compound; space group; case; method; result; measured
ZrMoO4; #141; neutral Mo-site vacancy (V_Mo); r2SCAN+U; vacancy-induced change in total magnetic moment -6 Bohr magnetons; -
1T-HfSe2; -; -; G0W0 with spin-orbit coupling; computed bandgap energy 1.39 eV; band gap = 1.13 eV (1T octahedral layered)
(10-12) NiAs-type TiAs surface; -; -; r2SCAN+rVV10; work function 4.13 eV; -
La4TeS3; #194; -; r2SCAN+rVV10; compression modulus 79 GPa; -
NaCl-type InSb; -; -; r2SCAN+rVV10; magnetic moment per atom 0.00 Bohr magnetons per atom; -
(11-20) LaNi2Al3 surface; #191; treated as non-magnetic; r²SCAN; work function 3.83 eV; -
NaCaPt2Ge; Cc; (11-1) surface; r²SCAN; surface energy σ 0.90 J m-2; -
LiAu3Ga; #11; -; r²SCAN; E_f -0.35 eV atom⁻¹; -
Sr16WSi7O32; P1; -; r2SCAN0; magnetic moment per atom 0.04 Bohr magnetons per atom; -
(001) Hg8Cd3WTe12 surface; #1; -; r2SCAN+rVV10; surface energy σ 0.25 J m-2; -
Zr2TiO6; #60; -; r²SCAN; compression modulus 180 GPa; -
Al2MoO6; #136; -; r²SCAN; "self-trapping energy E_ST for electrons 0.27 eV; electron polaron level below the CBM 1.05 eV"; -